InSb (indium monoantimonide), at a pressure of 4 GPa by PBEsol (remark: without LO-TO splitting) => top zone-centre optical mode 193 cm-1; vs observed: InSb (F-43m) at ambient pressure: highest zone-centre phonon 179.5 cm⁻¹ (300 K, THz-TDS and far-FTIR reflectivity)
B2NAs (P-4m2), uniaxial strain ∥ [110]: +1.5% by PBEsol (remark: without LO-TO splitting) => top zone-centre optical mode 830 cm-1
Al2GaN3 (Immm), on the lattice of Sc2GaN3 by r²SCAN (remark: without LO-TO splitting) => top zone-centre optical mode 502 cm-1
TaNi2Ga (Fm-3m) by PET-OMAD-S (machine-learned potential) (remark: without LO-TO splitting) => top zone-centre optical mode 198 cm-1
TaAs2 (tantalum diarsenide) (I4/mmm) by PBEsol (remark: without LO-TO splitting) => top zone-centre optical mode 220 cm-1; vs observed: TaAs2 (C2/m): highest zone-centre phonon 286 cm⁻¹ (by Raman scattering, on a single crystal)
rock-salt scandium(III) nitride, +2.25% (001) biaxial strain by PBEsol (remark: without LO-TO splitting) => top zone-centre optical mode 347 cm-1; vs observed: ScN (Fm-3m): highest zone-centre phonon 340.7 cm⁻¹ (film, spectroscopic ellipsometry)
hcp Mg (P63/mmc), +1.5% biaxial strain in the (0001) plane, other dimensions held by SevenNet-l3i5 (machine-learned potential) (remark: without LO-TO splitting) => top zone-centre optical mode 209 cm-1; vs observed: unstrained Mg (hcp, P63/mmc): highest zone-centre phonon 7.23 THz (290 K, Γ3+ mode, from force-constant fit to measured phonon data)
L12 NbIr3 by PET-OMAD-S (machine-learned potential) (remark: without LO-TO splitting) => top zone-centre optical mode 164 cm-1
NbFeSb (F-43m) by PBEsol (remark: without LO-TO splitting) => top zone-centre optical mode 271 cm-1
InAl3N4 (P3m1) by PBEsol (remark: without LO-TO splitting) => top zone-centre optical mode 807 cm-1
BeCu2S2 (I4/mmm) by PET-OMat-S (machine-learned potential) (remark: without LO-TO splitting) => top zone-centre optical mode 297 cm-1
CaB6 (Pm-3m) by PBE (remark: without LO-TO splitting) => top zone-centre optical mode 1258 cm-1; vs observed: highest zone-centre phonon 1291 cm⁻¹ (13 K, Raman scattering)
NbSiC (P4/nmm) by PBEsol (remark: without LO-TO splitting) => top zone-centre optical mode 736 cm-1
Ga2AlN3 (I-4m2) by PBEsol (remark: without LO-TO splitting) => top zone-centre optical mode 735 cm-1
cubic boron monoarsenide (F-43m), uniaxial strain ∥ [111]: +1.2% by GFN1-xTB (tight binding) (remark: without LO-TO splitting) => top zone-centre optical mode 699 cm-1; vs observed: unstrained BAs (zinc blende, F-43m): highest zone-centre phonon 698 cm⁻¹ (single crystal, 294 K, Raman spectroscopy)
rock-salt tin monoarsenide (Fm-3m) by PET-OMAD-S (machine-learned potential) (remark: without LO-TO splitting) => top zone-centre optical mode 95 cm-1